DFT results

Q: What does DFT (PBEsol) give for YPt4Be4 (P4/nmm)?
A: The volume is 13.2 Å^3/atom.

Q: What does DFT (PBE) give for defect chalcopyrite ZnGa2S4?
A: The theoretical density is 3.65 g/cm3, the energy relative to competing phases is -27 meV/atom and the E_coh per atom is 3.40 eV per atom.
In experiments on it, the density is 3.7 g/cm³.

Q: What does r2SCAN meta-GGA give for Cr7Ni2Sb8 (Cm)?
A: The magnetic moment per atom is 1.34 μ_B/atom.

Task: estimate the r2SCAN+rVV10 result for Ba2CdO2S (R3m).
Answer: ΔEf -2.18 eV per atom

Task: estimate the DFT (PBE) result for Tm4Ag9In3 (Pm-3m).
Answer: B0 80 GPa

Task: estimate the r2SCAN meta-GGA result for Co7Ni (R-3m).
Answer: ΔEf 0.00 eV per atom

Q: What does r2SCAN meta-GGA give for ScNbS2 (P6_3/mmc)?
A: The B0 is 141 GPa.

Q: What does r2SCAN meta-GGA give for La2ZnCoO6 (R-3)?
A: The calculated minimum vertical gap between the valence and conduction bands is 0.89 eV.

Task: estimate the r2SCAN+rVV10 result for CsYbCl3 (Pm-3m).
Answer: theoretical density 4.44 g/cm3, energy relative to competing phases -22 meV/atom and E_coh per atom 4.01 eV per atom

Q: What does scattering in proportion to the density of states in r2SCAN with spin-orbit coupling give for SrCuAs (P6_3/mmc) (temperature: 300)?
A: The thermopower of the undoped material at room temperature with DOS-proportional scattering is 128 uV/K.

Q: What does r2SCAN+rVV10 give for CuI2Cl4 (Iba2)?
A: The magnetic moment per atom is 0.14 μ_B/atom.

Q: What does r2SCAN+U give for LiFeF4 (C2)?
A: The ΔEf is -2.80 eV per atom.

Task: estimate the r2SCAN meta-GGA result for Na2PdS2 (Cmc2_1).
Answer: magnetic moment per atom 0.00 μ_B/atom

Task: estimate the DD-r2SCANH with spin-orbit coupling result for BaLa2S4 (I-42d).
Answer: calculated energy band gap 3.40 eV

Q: What does r2SCAN meta-GGA give for YFeGa4 (Pmma)?
A: The magnetic moment per atom is 0.00 μ_B/atom.

Task: estimate the DFT (PBE) result for ordered Ba0.25Ca0.75Se (P6_3/mmc).
Answer: theoretical density 4.15 g/cm3, energy relative to competing phases 34 meV/atom and E_coh per atom 4.27 eV per atom

Task: estimate the HSEsol result for Ba2SbCl (R-3m).
Answer: calculated minimum vertical gap between the valence and conduction bands 1.49 eV, theoretical density 4.63 g/cm3 and energy relative to competing phases 75 meV/atom

Task: estimate the r2SCAN meta-GGA result for WAlB MAB phase.
Answer: theoretical density 10.64 g/cm3, energy relative to competing phases -35 meV/atom, E_coh per atom 6.24 eV per atom and density of states at the Fermi level 0.19 per eV per atom

Task: estimate the r2SCAN+rVV10 result for CuFeI3 (C222_1).
Answer: ΔEf -0.24 eV per atom

Task: estimate the r2SCAN+rVV10 result for Cd3As2 (I-42d).
Answer: volume 25.5 Å^3/atom
Experimentally, Cd3As2 (I41/acd) has a volume of 25.36 Å³/atom (100 K, diffraction).

Task: estimate the r2SCAN+rVV10 result for ordered K0.5Na0.5VN2 (P2_1/m).
Answer: ΔEf -0.94 eV per atom

Task: estimate the the RPA on formation and cohesion (on PBE's orbitals) result for perovskite LiNiH3.
Answer: RPA energy of formation ΔEf -0.17 eV per atom and RPA atomization energy per atom 2.67 eV per atom

Q: What does r2SCAN meta-GGA give for PuMnH8 (P-4n2)?
A: The largest atomic magnetic moment is 4.43 μ_B, the μ_0M_s is 0.82 T and the energy change from FM to the most stable non-FM ordering is 3.5 meV per magnetic atom.

Task: estimate the r2SCAN+rVV10 result for RbCoMn3O8 (R-3m).
Answer: B0 62 GPa